fcc lanthanum(001), 5.1 Å film
functional: GGA-PBEsol
specific surface energy: 0.86 J m⁻²

corundum-type titanium(III) oxide
functional: GGA-PBE
volume: 10.5 Å^3/atom
experiment: volume = 10.44 Å³/atom (diffraction)

ZnMg2O3 (space group P-3m1, no. 164), neutral antisite magnesium on the zinc sublattice (MgZn), 24-atom cell, from the pure elements
functional: GGA-PBEsol
formation energy: -2.92 eV

In2PBr (space group Pmn21), (100) surface, 6.2 Å film
functional: HSE06@PBE
E_vac − E_VBM: 4.93 eV

PdTeSe (space group P3m1, no. 156), neutral hydrogen at an interstitial site (H(i)), 27-atom cell
functional: WC
electronic density of states near the Fermi level (within about 0.4 eV): 0.425 states/eV per atom

tetragonal SrZrO3 (space group I4/mcm)
functional: GGA-PBE
calculated E_gap: 3.73 eV

AlGa4As4Sb(010) (space group Cm, no. 8), 4.1 Å film
functional: r²SCAN+rVV10
remark: doubtful: it includes the strain energy of another functional's geometry
specific surface energy: 0.67 J m⁻²

orthorhombic barium chloride(001) (space group Pnma, no. 62), 18.7 Å film
functional: GGA-PBEsol
CBM depth below vacuum: 1.56 eV

Al3Lu (space group P6_3/mmc, no. 194), cadmium-for-aluminum substitution (CdAl), 1 in 18
functional: rev-vdW-DF2
electronic density of states near the Fermi level (within about 0.4 eV): 0.369 states/eV per atom

Zn4SSeTe2 (space group Cm, no. 8), neutral antisite tellurium on the sulfur sublattice (TeS), 32-atom cell, from the pure elements
functional: GGA-PBE
formation energy: 0.65 eV

AlCoPt(100) (space group I4mm, no. 107), 5.5 Å film
functional: DFT-LDA
net spin moment: 0.53 Bohr magnetons per atom

Ge2PBr, selenium-for-bromine substitution (SeBr) in a sheet, 1 in 8
functional: GGA-PBEsol
substitution energy: 1.12 eV

Zr2Sn2S4Te3Se, sheet
functional: GGA-PBEsol
mean nearest-neighbour distance: 2.639 angstrom
thickness excluding van der Waals radii: 3.329 angstrom
length of lattice vector a: 7.459 angstrom
unit-cell parameter b: 13.51 angstrom
average distance from Se to its 3 nearest neighbors: 2.731 angstrom
average distance from Te to its 3 nearest neighbors: 2.946 angstrom

Ta2ZrC3(10-10) (space group P-3m1, no. 164), 11.0 Å film
functional: GGA-PBEsol
mean nearest-neighbour distance: 2.114 angstrom
film thickness (nucleus to nucleus): 9.780 angstrom
smallest interatomic separation: 1.995 angstrom

GeSiO4(010) (space group P2_1/c, no. 14), 4.3 Å film
functional: GGA-PBEsol
calculated direct gap E_g,dir: 3.172 eV

Pd2BaCTe (space group Pmm2, no. 25), neutral tellurium-site vacancy (VTe), 30-atom cell
functional: GGA-PBEsol
electronic density of states near the Fermi level (within about 0.4 eV): 0.452 states/eV per atom

LiInSe2 (lithium indium diselenide) (space group Pna2_1, no. 33), (010) facet, 8.6 Å film
functional: PBE0@PBE
calculated direct gap E_g,dir: 3.425 eV
experiment: bulk LiInSe2 (Pna21): band gap = 2.86 eV

PbGeBr2I2 (space group P2/m), sheet, 2 layers
functional: HSE03
E_vac − E_VBM: 6.80 eV

LaTaO4 (space group Cmc21), (010) surface, 14.7 Å film
functional: CHGNet 0.3.0 (machine-learned potential)
specific surface energy: 0.61 J m⁻²

zinc-blende aluminum nitride(110), 4.6 Å film
functional: r²SCAN
calculated E_gap: 2.05 eV
experiment: bulk AlN (zincblende, F-43m): band gap = 5.34 eV

theta-alumina(100), 22.9 Å film
functional: WC
E_vac − E_VBM: 6.90 eV

L21 AlRu2Nb(110), 8.7 Å film
functional: GGA-PBEsol
electronic density of states near the Fermi level (within about 0.2 eV): 0.578 states/eV per atom

ZnCdCl2Br2 (space group Cm, no. 8), two-dimensional (2D) nanosheet, 1 layer
functional: DFT-LDA
harmonic average of the effective mass of holes over crystal directions: 0.806 m₀

O3-TiNaO2 (space group R-3m, no. 166), neutral antisite sodium on the titanium sublattice (NaTi), 28-atom cell, from the pure elements
functional: GGA-PBE
formation energy: 0.65 eV

Li2HfWO6 (space group R3), Pt substituting for Li (3-fold site), 1 in 8
functional: GGA-PBEsol
remark: doubtful: it includes the strain energy of another functional's geometry
substitution energy: 6.89 eV

rock-salt yttrium monosulfide(001), 5.5 Å film
functional: PET-OMat-S (machine-learned potential)
specific surface energy: 0.48 J m⁻²

CoNiGeSi (space group Pmc21)
functional: SevenNet-l3i5 (machine-learned potential)
remark: doubtful: it relaxed to a cell whose proportions differ from the given one's by over 8%
volume: 12.6 Å^3/atom

WSeS (tungsten sulfoselenide) (space group P-6m2, no. 187), bismuth-for-sulfur substitution (BiS) (site 2 of 2), 1 in 12
functional: vdW-DF
maximum spin magnetic moment on a single atom: 0.242 μB

delafossite CoPdO2 (space group R-3m, no. 166), nitrogen-for-oxygen substitution (NO), 1 in 14
functional: r²SCAN
remark: doubtful
electronic density of states near the Fermi level (within about 0.4 eV): 0.253 states/eV per atom

PtNiGe2 (space group Pmc21), (010) surface, 6.0 Å film
functional: GGA-PBEsol
electronic density of states near the Fermi level (within about 0.2 eV): 0.628 states/eV per atom

CuNiCo (space group Imm2, no. 44)
functional: PET-OMat-S (machine-learned potential)
lowest optical phonon frequency at Γ (imaginary shown as negative): 165.9 cm⁻¹

Ga2BAs3 (space group P3m1), neutral B interstitial, 24-atom cell, from the pure elements
functional: rSCAN
remark: doubtful: it includes the strain energy of another functional's geometry
formation energy: 2.30 eV